Crystal & Space group & System & Functional & Remark & Calculated minimum vertical band gap [eV] & experiment \\
\hline
GeSi$_2$N$_4$ & Pm & pressure: 10 GPa & MS2 & - & 4.406 & - \\
In2Ga5P7 & R3m & +1.5% uniaxial strain along [1-100] & GGA-PBEsol & - & 0.838 & - \\
PbBrI & P3m1 & - & GW (G0W0@PBE) & - & 3.385 & - \\
Ba2ZrHfO6 & Fm-3m & on the lattice of Ba2ZrTiO6 & GGA-PBEsol & - & 3.339 & - \\
RbGaO$_2$ & Fd-3m & ε$_{biax}$ = +2% in the (001) plane & LDA & - & 2.358 & - \\
B20 RuGe & P213 & at 2 GPa & HSE06@PBE & doubtful: the step to a band edge, which was taken from another method's bands, may not hold here & 0.350 & RuGe (B20 cubic, P213) at ambient pressure: band gap 0.15 eV (ceramic, electrical resistivity) \\
alpha-quartz silica & - & (0001) plane strained biaxially by -1.5%, remaining dimensions unchanged & HSE06@PBE & - & 7.901 & unstrained SiO2 (P42/mnm): optical gap 8.75 eV (single crystal, 290 K, optical absorption threshold) \\
4H-silicon carbide & P6$_3$mc & ε$_{biax}$ = +1% in the (0001) plane & GW (G0W0@PBE) & - & 4.287 & unstrained SiC (3C, F-43m): smallest direct gap 6.0 eV (298 K) \\
Rb$_2$Se$_3$ & Cmc2$_1$ & -0.75% uniaxial deformation along [010] & RPBE & - & 0.926 & - \\
ScAlZrO$_5$ & Amm2 & pressure: 6 GPa & MS2 & - & 4.689 & - \\
barium zinc tungstate (Ba$_2$ZnWO$_6$) & Fm-3m & - & LDA & - & 3.092 & - \\
Zn$_5$S$_2$Se$_2$Te & I-4m2 & +3% strain along [001], no Poisson relaxation & GGA-PBEsol & - & 0.907 & - \\
Sc$_4$AlN$_5$ & R-3m & +1.2% uniaxial deformation along [0001] & WC & doubtful: the gap is so narrow that the bands may be crossed or inverted & 1.183 & - \\
polar orthorhombic zirconium dioxide & - & -3% uniaxial deformation along [010] & HSE06@PBE & - & 5.884 & unstrained ZrO2 (monoclinic, P21/c): smallest direct gap 5.3 eV (electron energy loss spectroscopy) \\
LaYGeI$_2$ & - & nanosheet, biaxial in-plane strain ε = +1.5% & r²SCAN & - & 0.881 & - \\
collinsite (Ca$_2$MgH$_4$P$_2$O$_{10}$) & - & ε$_{biax}$ = -2% in the (001) plane & vdW-DF-C09 & - & 5.874 & - \\